DFT results

At the DFT (PBE) level, ordered Na0.75Li0.25F [#221] shows an atomic volume of 12 A^3/atom.
At the optB88-vdW level, TiZrGe2Si2 [F222] shows an atomic volume of 17 A^3/atom.
According to DFT (PBE), SnZnN2 [#160] has an atomic volume of 14 A^3/atom.
At the PET-OMat-S (machine-learned potential) level, NbWMo [Fmm2] shows an atomic volume of 17 A^3/atom.
According to PET-MAD-S 1.6 (machine-learned potential), Si2C [#44] has an atomic volume of 13 A^3/atom.
At the r2SCAN meta-GGA level, AlGaIn4N6 [#8] shows an atomic volume of 14 A^3/atom.
At the MACE-MPA-0 (machine-learned potential) level, ZrMgO3 [#148] shows an atomic volume of 12 A^3/atom.
According to PET-OMat-S (machine-learned potential), Ti6CN5 [#12] has an atomic volume of 10 A^3/atom.
At the PET-MAD-S 1.6 (machine-learned potential) level, GaIn2AsSb2 [#156] shows an atomic volume of 31 A^3/atom.
According to DFT (PBEsol), rutile VO2 has an atomic volume of 10 A^3/atom. Experimentally, it has a volume of 9.77 Å³/atom (diffraction).
At the DFT (PBEsol) level, tetragonal AuCsI3 perovskite shows an atomic volume of 40 A^3/atom. Experimentally, it has a volume of 41.49 Å³/atom (297 K, diffraction).
According to MACE-MPA-0 (machine-learned potential), ZnCdSSe [#156] has an atomic volume of 25 A^3/atom.